HgRb2SnTe4 (I-42m) by HSE06 → calculated smallest direct gap 1.58 eV
CaO2Zn (Pnma) by HSE06 → calculated smallest direct gap 3.77 eV
SbPO4 (P21/m) by HSE06 → calculated smallest direct gap 5.82 eV
In4Se3S2 (C2/m) by HSE06 → calculated smallest direct gap 1.98 eV
CaF6Sn (R-3) by r²SCAN+U → calculated smallest direct gap 6.70 eV
CaZr4O9 (C2/m) by HSE06 → calculated smallest direct gap 3.46 eV
AgCuZnSiTe4 (I-4) by HSE06 → calculated smallest direct gap 1.01 eV, mass density 5.65 g/cc, ΔE vs. competing phases 12 meV per atom
SSb4Te5 (Cm) by HSE06 → calculated smallest direct gap 0.36 eV
AgFeS2 (I-42d) by HSE06 → calculated smallest direct gap 2.12 eV, calculated band gap including spin-orbit coupling 1.87 eV [experiment: AgFeS2 (I-42d): band gap 0.88 eV (nanostructure, optical measurements on nanowire ensembles)]
CdSe5Zn4 (R3m) by HSE06 → calculated smallest direct gap 1.95 eV [experiment: Cd0.2Zn0.8Se (alloy, zincblende, F-43m): band gap 2.37 eV (film, 300 K, spectroscopic ellipsometry)]
HfO5Sr3 (I4/mcm) by r²SCANh → calculated smallest direct gap 3.96 eV, mass density 6.00 g/cc
CdSe4SiSr (Ama2) by HSE06 → calculated smallest direct gap 3.06 eV, mass density 4.63 g/cc
MnNa2O8S2 (C2/c) by r²SCAN+U → calculated smallest direct gap 5.05 eV
HfMg6O8 (Fm-3m) by r2SCAN → calculated smallest direct gap 5.34 eV
O6SnTi2 (P-31m) by r²SCANh → calculated smallest direct gap 3.77 eV, calculated band gap including spin-orbit coupling 3.29 eV, mass density 5.38 g/cc, ΔE vs. competing phases 48 meV per atom
CaMn(CO3)2 (R-3) by HSE06 → calculated smallest direct gap 5.47 eV
AgZnInTe3 (Cm) by HSEsol → calculated smallest direct gap 0.98 eV, mass density 5.97 g/cc, ΔE vs. competing phases 14 meV per atom
calcium orthotellurate (R-3) by HSE06 → calculated smallest direct gap 5.26 eV, calculated band gap including spin-orbit coupling 4.96 eV
olivine GeLiO4Sc by HSE06 → calculated smallest direct gap 6.00 eV, calculated band gap including spin-orbit coupling 6.00 eV, mass density 3.95 g/cc, ΔE vs. competing phases 10 meV per atom
CuGaS3Zn (I-42d) by HSE06 → calculated smallest direct gap 2.41 eV, calculated band gap including spin-orbit coupling 2.40 eV
AsCdP (Pna21) by HSE06 → calculated smallest direct gap 1.90 eV, calculated band gap including spin-orbit coupling 1.84 eV, mass density 4.76 g/cc, ΔE vs. competing phases 24 meV per atom
alpha-niobium dioxide by HSE06 → calculated smallest direct gap 1.60 eV, calculated band gap including spin-orbit coupling 1.45 eV, mass density 5.94 g/cc, ΔE vs. competing phases -11 meV per atom [experiment: band gap 0.88 eV, density 5.9 g/cm³ (X-ray)]
AlGa3Sb4 (P-43m) by HSE06 → calculated smallest direct gap 1.09 eV, calculated band gap including spin-orbit coupling 0.82 eV
SSeZn2 (P-4m2) by HSE06 → calculated smallest direct gap 2.82 eV